Computed values

## orthorhombic Sc2Pd2Ge3 (Cmcm)
HSE06 results
remark: doubtful: it includes the strain energy of another functional's geometry
E_f: -0.86 eV/atom

## monoclinic BiSb5Se6Te3 (Cm), 2D sheet, 1 layer
HSE06+D3(BJ) results
electron affinity: 4.57 eV

## Y3NiIn3Si2 (P31m), neutral Ni-on-In antisite, 27-atom cell, from the pure elements
N12 results
remark: doubtful: it includes the strain energy of another functional's geometry
formation energy E_f: 0.09 eV

## trigonal Sr2Ca4La (P3m1)
HISS results
theoretical E_gap: 0.00 eV

## monoclinic Cu2In2Se3S (C2)
PBEsol results
theoretical E_gap: 0.00 eV
lab value: CuInS0.5Se1.5 (alloy, I-42d): band gap = 1.0 eV (film, spray pyrolysis)

## AlSb (F-43m)
PET-MAD-S 1.6 (machine-learned potential) results
mean atomic volume: 29.6 A^3/atom
lab value: volume = 28.86 Å³/atom (diffraction)

## monoclinic Ba4LaRu3O12 (C2/m), Fe incorporated on the Ru sublattice (site 1 of 2), 1 in 6
PBEsol results
DOS within ~0.4 eV of EF: 0.400 states/eV per atom
near-EF spin polarization: -23.28 %
net spin magnetization integrated over the cell: 10.02 μB
largest local magnetic moment (spin contribution): 1.616 μB

## La2Cu2Ga (Immm), (100) surface, 4.3 Å film
r²SCAN+SOC results
DOS within ~0.2 eV of EF: 0.963 states/eV per atom